Simulation summary

In the lab, Ni3Si2 (Cmc21) shows a density of 6.72 g/cm³ (X-ray). With r2SCAN, we obtain for Ni₃Si₂ (space group Pmmn) a volumetric mass density of 6.74 g/cm3, an energy above the lowest-energy combination of other phases of 59 meV atom⁻¹, an E_coh of 5.09 eV/atom and a density of states at the Fermi level of 0.39 per eV per atom.
When ZnS (P63mc) is measured, the volume is 19.81 Å³/atom (diffraction). Calculations on wurtzite ZnS (space group P6₃mc) with r2SCAN yield an atomic volume of 19.6 Å^3/atom.
With r2SCAN, we obtain for rock-salt ZrN (space group Fm-3m) a line resistivity at 8 nm linewidth and 300 K (square cross-section, r2SCAN) of 20.6 μΩ·cm.
With r2SCAN, we obtain for GaGeSbO₆ (space group P4₂nm) a total magnetic moment per atom of 0.00 μ_B/atom.
Calculations on CsSrAsO₃ (space group P2₁3) (temperature: 300) with Boltzmann equation in r²SCAN yield an orientationally averaged κ_lat at room temperature from r2SCAN of 0.65 W m⁻¹ K⁻¹, a lowest principal lattice thermal conductivity at room temperature from the phonon Boltzmann equation with r2SCAN force constants of 0.65 W m⁻¹ K⁻¹, a highest-to-lowest directional ratio of lattice thermal conductivity κl at room temperature obtained by solving the BTE with r2SCAN force constants of 1.00, a r2SCAN Boltzmann-equation mean phonon linewidth relative to frequency at room temperature of 5.25 % and a relative coherence contribution to the lattice thermal conductivity at room temperature (BTE, r2SCAN) of 27.90 %.
Calculations on LiMgAlF6 (space group P321) with r2SCAN yield a G-modulus of 50 GPa and an elastic modulus of 126 GPa.
With r2SCAN, we obtain for Re₈CuBe₅ (space group P4/mmm) a volumetric mass density of 15.34 g/cm3, an energy above the lowest-energy combination of other phases of 209 meV atom⁻¹, an E_coh of 6.03 eV/atom and a density of states at the Fermi level of 0.41 per eV per atom.
Calculations on B1 BaO with r2SCAN yield an exothermicity of the reaction with ice of 1.04 eV per molecule and a mass of H₂O taken up from ice in the first step relative to the material's initial mass of 11.7 %.
With r2SCAN, we obtain for CaLuHf₂N₄ (space group P2/m) a lowest of the three principal plasma energies of 4.84 eV, a second-largest principal plasma energy ħω_p as a fraction of the largest of 1, a flat-surface absorptance averaged over the solar spectrum of 48 %, a light transmittance τv of a layer of thickness 10 nm under daylight illumination of 94 %, a localised surface plasmon Q factor (−ε1/ε2) for 633 nm light of 0.00 and a reflectance at 633 nm of 3 %.
Calculations on Rb₄Re₂O₉ (space group P1) with r2SCAN (remark: without LO-TO splitting) yield a top zone-centre optical mode of 924 cm^-1.
With r²SCAN+rVV10, we obtain for Sr₃SnTe₄ (210) (space group Pm-3m) a γ_surf of 0.55 J m⁻².
With HSE06+D3, we obtain for CdZnGe₂P₄ (space group I-4) an atomic volume of 20.5 Å^3/atom.